Computed values

Task: estimate the r2SCAN result for SnGeO$_{4}$ (space group Cmmm) (remark: doubtful: it includes the strain energy of another functional's geometry).
Answer: ΔE$_{f}$ -1.82 eV/atom

Q: What does PBE give for BaTiGa$_{4}$ (space group P6/mmm)?
A: The net magnetic moment μ is 0.21 Bohr magnetons per atom.

Q: What does LDA give for KScSn$_{2}$O$_{6}$ (space group P4/mmm)?
A: The calculated smallest direct gap is 1.650 eV.

Task: estimate the LDA result for RuCoNiSi$_{6}$ (space group I4mm).
Answer: density of states within about 0.2 eV of the Fermi energy 0.376 states/eV per atom

Task: estimate the PBE result for TiCuAl (space group P3m1) (remark: doubtful: differences from other cells or methods may come from unequal k-meshes, smearings or other settings).
Answer: second-order elastic constant C$_{44}$ 42.21 GPa, VRH Poisson's ratio 0.307, longitudinal sound speed in the polycrystalline material 5.705 km/s, transverse acoustic velocity v$_{T}$ in polycrystalline form 3.009 km/s and Debye temperature (elastic) 406.2 K

Task: estimate the MACE-MPA-0 (machine-learned potential) result for Cs$_{3}$BrI$_{2}$ (space group P4/mmm) (+1.5% biaxial strain in the (001) plane).
Answer: strain energy 1.560 meV atom⁻¹ and mean biaxial stress (tension positive) 0.341 GPa

Q: What does PBEsol give for LiAsSe$_{2}$ (space group C2/m) (started as C2/m)?
A: The bulk modulus K is 31 GPa.

Task: estimate the r2SCAN result for TiW$_{2}$NbC$_{4}$ (space group Pmm2).
Answer: density of states within about 0.2 eV of the Fermi energy 0.525 states/eV per atom

Task: estimate the GFN1-xTB (tight binding) result for Mo$_{6}$PbS$_{8}$ (space group R$\bar{3}$) (+1.5% biaxial strain in the (0001) plane).
Answer: density of states within about 0.4 eV of the Fermi energy 0.633 states/eV per atom, strain energy 4.132 meV atom⁻¹ and mean biaxial stress (tension positive) 2.048 GPa

Q: What does PBE give for MgHgF$_{4}$ (space group Cmmm) (-1.6% biaxial strain in the (100) plane) (remark: without LO-TO splitting)?
A: The highest phonon wavenumber at q = 0 (without LO–TO splitting) is 479 cm-1.

Q: What does PET-OMat-S+D3(BJ) (machine-learned potential) give for Sn$_{2}$Ti$_{2}$S$_{7}$Se (space group P3m1)?
A: The ΔE$_{f}$ is -0.91 eV/atom.

Experiment gives unstrained WSnO4 (β, P213) an optical gap of 2.91 eV (powder, microcubes).
Q: What does PBEsol give for alpha-WSnO$_{4}$ (+2.4% biaxial strain in the (010) plane, other dimensions held)?
A: The calculated smallest direct gap is 1.401 eV.

Q: What does PBE give for Fe6GeSi (space group P4/mmm) (+2% biaxial strain in the (001) plane, other dimensions held)?
A: The ⟨d$_{NN}$⟩ is 2.567 angstrom, the shortest Fe–neighbor distance in the first coordination shell is 2.554 angstrom and the maximum first-shell bond length around iron is 2.609 angstrom.

Q: What does PBE give for C15 CaPd2 (space group Fd-3m) (at 8 GPa)?
A: The density of states within about 0.2 eV of the Fermi energy is 0.554 states/eV per atom.

Measurements on WN (P-6m2) find a volume of 10.23 Å³/atom (diffraction).
Q: What does r2SCAN give for delta-tungsten mononitride?
A: The atomic volume is 10.2 Å³ per atom.

Q: What does revTPSS give for HfMoN$_{2}$ (space group P$\bar{3}$m1) (-3% biaxial strain in the (10-10) plane)?
A: The calculated bandgap is 0.00 eV.